GeO2 in Pbca; HSEsol; computed E_gap 4.41 eV [observed: GeO2 (rutile, P42/mnm): optical gap 5.35 eV (direct-allowed transition)]
Ca3Lu2Ta2Mo3O20 in C2/c; HSE06; computed E_gap 4.80 eV
PbRh2O4 in P21/m; r²SCAN; computed E_gap 0.87 eV
chalcopyrite CuGaTe2 in I-42d; HSE06; computed E_gap 1.39 eV [observed: band gap 1.23 eV (chalcopyrite)]
NaCu2SbSe4 in I-42m; HSE06; computed E_gap 1.15 eV
Cu2CdSiTeSe3 in Cm; HSE06; computed E_gap 1.42 eV
Pb2MnO4 in P42/mbc; r²SCAN; computed E_gap 0.94 eV
OsAsS in Pbca; HSE06; computed E_gap 1.71 eV [observed: OsAsS (P21/c): band gap 1.3 eV (powder, 300 K, optical)]
AlN in P42/mnm; HSE06; computed E_gap 5.22 eV [observed: AlN (hexagonal, P63mc): band gap 6.3 eV]
CdInSbTe in R3m; r²SCAN; computed E_gap 0.45 eV
AgAlSe2 in P213; r2SCAN+rVV10; computed E_gap 0.83 eV [observed: AgAlSe2 (chalcopyrite, I-42d): band gap 2.55 eV]
Rb2AgI in P4/mmm; DD-r2SCANH with spin-orbit coupling; computed E_gap 2.76 eV
ThCN in C2/m; HSE06; computed E_gap 2.39 eV
LiSi2BN4 in Pmn21; r²SCAN; computed E_gap 4.92 eV
HgCdP4 in Pc; HSE06; computed E_gap 2.05 eV
Ba3ScSbTeS3 in P-3; HSE06; computed E_gap 1.09 eV
Mg6Ge2C3 in C2/m; HSE06; computed E_gap 0.58 eV
Sn4Si2Se3S5 in P1; G0W0 with spin-orbit coupling; computed E_gap 2.45 eV
LiSi2As3 in Cmc21; LDA; computed E_gap 0.99 eV
MgIn2S4 in Fd-3m; HSE06; computed E_gap 2.75 eV
BP in P63mc; HSE06; computed E_gap 2.04 eV [observed: BP (F-43m): band gap 2.0 eV (298 K)]
LiY2AlB8 in Amm2; GGA-PBEsol; computed E_gap 0.00 eV
AlSi4C4N in R3m; r²SCAN; computed E_gap 2.79 eV
PbInSeI in R3m; HSE06; computed E_gap 0.77 eV
Os4AlSi3 in P4/mmm; r²SCAN; computed E_gap 0.00 eV
Al6WO12 in R-3; HSE06; computed E_gap 3.95 eV
Hg4BeTe5 in I-4; HSE06; computed E_gap 0.69 eV
KBaBi in F-43m; DD-r2SCANH with spin-orbit coupling; computed E_gap 1.29 eV
In3Ir5S12 in C2/c, no spin; r2SCAN+rVV10; computed E_gap 0.59 eV
ScSbTe3 in Pnma; HSE06+D3; computed E_gap 1.07 eV
Mg2Ga2(CN2)5 in P-1; r2SCANh; computed E_gap 3.93 eV
InV3O9 in C2/m; DD-r2SCANH with spin-orbit coupling; computed E_gap 4.15 eV